First-principles data

Crystal  Symmetry  System  observed  Method  Result
AlGeSb  P-3m1  on the lattice of GaGeSb  -  hybrid DFT (HSE06)  density of states within about 0.2 eV of the Fermi level 0.051 states/eV per atom
rhombohedral Ba2BN2Br  R-3m  -  -  DFT (PBEsol)  static dielectric constant 9
tetragonal KHgF  P4/nmm  -  -  PET-MAD-S 1.6 (machine-learned potential)  elastic constant C44 2.50 GPa; Poisson's ratio (Hill average) 0.346; longitudinal speed of sound in a polycrystal 2.258 km/s; transverse speed of sound in a polycrystal 1.096 km/s; elastic Debye temperature 126.8 K
orthorhombic Ca4Bi6O13  Amm2  -  band gap 2.82 eV (powder, diffuse reflectance)  DFT (r2SCAN)  computed band gap 2.3 eV